compound & symmetry & case & method & remark & result & measured \\
\hline
PbCl$_4$ (tetrachloroplumbane) & I$\bar{4}$2m, No. 121 & - & DD-r²SCANH & - & calculated band-gap energy 5.2 eV & - \\
Ca$_6$SiGeO$_2$ & Fm$\bar{3}$m, No. 225 & - & SCAN0 & doubtful: it includes the strain energy of another functional's geometry & ΔE$_{mix}$ vs. Pm$\bar{3}$m Ca$_3$GeO and Pm$\bar{3}$m Ca$_3$SiO -0.006 meV/atom & - \\
Hf3VN4 & Pmmm & - & MACE-MPA-0 (machine-learned potential) & without LO-TO splitting & maximum zone-center phonon frequency (no LO-TO splitting) 513 cm⁻¹ & - \\
LiO & P-6m2 & - & HSE06 & - & calculated band-gap energy 4.1 eV & LiO (P63/mmc): optical gap 3.0 eV (powder, 295 K, UV/Vis diffuse reflectance) \\
NbPtTl & F-43m & - & PBEsol & doubtful & orientationally averaged electronic relative permittivity ε$_r$,∞ 27.91; long-wavelength refractive index n$_∞$ averaged over polarisation directions 5.283 & - \\
AgBO$_2$ (silver metaborate) & C2/c, No. 15 & - & r²SCAN+rVV10 & - & heat of formation -1.6 eV/atom & - \\
HgAsP & P3m1, No. 156 & - & LDA & doubtful: it relaxed to a cell whose proportions differ from the given one's by over 8% & volume per atom 22 Å³ per atom & - \\
Al & Fm-3m & -3.6% uniaxial strain along [111], other dimensions held & LAK & - & average DOS within approximately ±0.2 eV of the Fermi level 0.323 states/eV per atom; average v$_F$ 15.82 10⁵ m/s; intraband plasma frequency ω$_p$ (isotropic average) 12.45 eV; intraband plasma energy for polarisation parallel to the basal plane 12.62 eV; Drude plasma frequency for light polarized along c 12.10 eV; direction-averaged resistivity scaling figure of merit (ρ$_{0λ}$) 5.419 10⁻¹⁶ Ω m² & unstrained Al (Fm-3m): plasma energy 14.76 eV (Drude parameter), plasma energy 14.9 eV, product of resistivity and mean free path 7.6 10⁻¹⁶ Ω m² (single crystal, by Fuchs' model, residual resistivity against thickness) \\
Cu2SiSe3 & Cc & - & OFR2 & - & volume per atom 20 Å³ per atom & - \\
YRh & P6$_3$/mmc, No. 194 & - & optB88-vdW & - & heat of formation -0.8 eV/atom & YRh (Pm-3m): formation enthalpy -152 kJ/mol \\
YCo$_2$Zn & R3m, No. 160 & - & HSE06 & doubtful; without LO-TO splitting & maximum zone-center phonon frequency (no LO-TO splitting) 262 cm⁻¹ & - \\
CaNiPdSi$_2$ & I$\bar{4}$m2, No. 119 & - & PBEsol & - & C$_{33}$ 193.5 GPa; C$_{44}$ 61.94 GPa; Poisson's ratio (Voigt–Reuss–Hill average) 0.307; longitudinal sound speed in the polycrystalline material 5.864 km s⁻¹; aggregate shear-wave velocity V$_S$ 3.097 km s⁻¹; θ$_D$ from the mean sound velocity 408.8 K & - \\